Calculated properties

isoferroplatinum (FePt3) was studied in rev-vdW-DF2 (remark: not the ground state), where its density of states within about 0.4 eV of the Fermi level equals 1.152 states/eV per atom, its spin polarisation near the Fermi level equals -41.99 % and its largest spin moment on one atom equals 3.138 μB. Experiment gives FePt3 (Pm-3m) an ordered moment of 3.3 μB (for Fe, neutron diffraction).